Simulation summary

crystal & symmetry & case & functional & remark & result & experiment \\
\hline
BaGeP & P-6m2 & - & PET-MAD-S 1.6 (machine-learned potential) & - & volume 26.6 Å³/atom & - \\
Au$_4$ScZr$_3$ & I4mm & - & GGA-PBEsol & - & lowest optical phonon at the zone centre (negative if imaginary) 63.01 cm⁻¹ & - \\
TlMgI$_3$ & P2$_1$/m & - & rVV10 & - & transverse speed of sound in a polycrystal 1.128 km/s; elastic Debye temperature 112.7 K & - \\
La$_2$SrS$_2$F$_4$ & I4/mmm & - & AM05 & - & volume 17.7 Å³/atom & - \\
C₄NbTi₂W & P4mm & - & HSE06 & - & formation energy -0.67 eV/atom & - \\
HgBeZn2S4 & R3m & - & LDA & - & hole mass (harmonic mean over directions) 0.444 m_e & - \\
Pb2Ge3C & Cm & on the lattice of Sn2Ge3C & r²SCAN & - & density of states within about 0.2 eV of the Fermi level 0.089 states/eV per atom & - \\
CuLiP$_2$ & C2/m & - & r²SCAN & - & calculated band gap 0.22 eV & - \\
AuNb$_2$C & P6$_3$/mmc & - & TPSS & - & density of states within about 0.2 eV of the Fermi level 0.534 states/eV per atom & - \\
Al$_2$GaB$_2$N$_5$ & Cm & - & LDA & - & formation energy -1.27 eV/atom & - \\
NaSbSe$_2$ & R-3m & - & PET-OMat-S (machine-learned potential) & - & lowest optical phonon at the zone centre (negative if imaginary) 60.43 cm⁻¹ & - \\
ordered Mg$_{0.6}$Zn$_{0.4}$Te & I-4m2 & constrained to the Cd$_3$Zn$_2$Te$_5$ lattice & HSE06 & without LO-TO splitting & highest zone-center phonon frequency 289 cm-1 & - \\
CuSrCl$_4$ & I4/mcm & - & HSE06 & not the ground state & lattice constant a 6.924 Å; lattice constant c 12.69 Å; density 3.199 g/cm³; mean distance to the nearest neighbour 2.413 Å; mean distance from Cu to its 4 nearest neighbours 2.291 Å & - \\
HfSc$_2$SrO$_6$ & P-3m1 & - & LDA & doubtful & hole mass (harmonic mean over directions) 1.628 m_e & - \\
Ta2O5 & Pmmn & -0.8% biaxial strain in the (100) plane & r²SCAN & - & lattice constant a 3.862 Å; lattice constant b 12.90 Å; lattice constant c 3.845 Å; density 7.661 g/cm³; longest distance from O to its first shell of neighbours 2.184 Å; strain normal to the (100) plane 0.667 % & unstrained Ta2O5 (phase not stated): density = 8.2 g/cm³ (given as specific gravity) \\
IrRbSe$_2$ & R-3m & - & PET-OMAD-S (machine-learned potential) & - & elastic constant C44 31.76 GPa; Poisson's ratio (Hill average) 0.288; longitudinal speed of sound in a polycrystal 3.765 km/s; transverse speed of sound in a polycrystal 2.056 km/s; elastic Debye temperature 238.9 K & - \\
GaAs & P6$_3$/mmc & - & M06-SX & - & volume 18.7 Å³/atom & GaAs (F-43m): volume = 22.59 Å³/atom (diffraction) \\
TiCdSeO$_6$ & P312 & - & GGA-PBEsol & - & volume 11.5 Å³/atom & - \\
Nb11Ru & Immm & - & GGA-PBEsol & without LO-TO splitting & highest zone-center phonon frequency 242 cm-1 & - \\
Sc2CO & R-3m & - & r²SCAN & - & formation energy -2.06 eV/atom & - \\
GaPt$_4$Ge & P4/mmm & - & r²SCAN & - & resistivity from phonons at 300 K (in the basal plane) 3.496 μΩ cm; resistivity from phonons at 300 K (along c) 3.501 μΩ cm; electron-phonon coupling constant λ 0.107; electrons' mean free path at 300 K 53.66 nm & - \\
Ga$_2$Ni$_5$Fe & I4/mmm & - & r²SCAN & - & density 8.957 g/cm³; mean distance to the nearest neighbour 2.501 Å; lattice constant a 5.126 Å; lattice constant c 6.897 Å; mean distance from Fe to its 12 nearest neighbours 2.522 Å; mean distance from Ni to its 12 nearest neighbours 2.522 Å & - \\
ordered Cs$_2$S$_{0.5}$Se$_{0.5}$ & P4/mmm & - & GGA-PBEsol & - & elastic constant C33 26.00 GPa; elastic constant C44 4.85 GPa; Poisson's ratio (Hill average) 0.322; longitudinal speed of sound in a polycrystal 2.407 km/s; transverse speed of sound in a polycrystal 1.232 km/s; elastic Debye temperature 115.3 K & - \\
MgSrAsBr & P4/nmm & - & optB88-vdW & - & mean electron effective mass 0.19 m_e & - \\
SrMg5Pd2 & Immm & - & r²SCAN & - & volume 22.9 Å³/atom & - \\
SnPtSr & P4/nmm & - & SevenNet-l3i5 (machine-learned potential) & - & volume 28.1 Å³/atom & SnPtSr (Pnma): volume = 23.97 Å³/atom (diffraction) \\
HgCa$_2$I$_4$ & R-3m & - & vdW-DF2 & - & formation energy -1.71 eV/atom & - \\
MgCaSi & F-43m & - & GGA-PBEsol & - & formation energy -0.36 eV/atom & - \\
TiCa$_2$O$_4$ & Pbam & - & SevenNet-0 (machine-learned potential) & - & volume 12.5 Å³/atom & - \\
La$_3$P$_2$Se & C2/m & - & LDA & - & density of states within about 0.4 eV of the Fermi level 0.309 states/eV per atom & - \\
Pb2HfSnO6 & Imm2 & - & MACE-MPA-0 (machine-learned potential) & without LO-TO splitting & highest zone-center phonon frequency 706 cm-1 & - \\
In$_2$Ag$_2$MgLa & P-3m1 & - & HISS & - & lowest optical phonon at the zone centre (negative if imaginary) 46.29 cm⁻¹ & - \\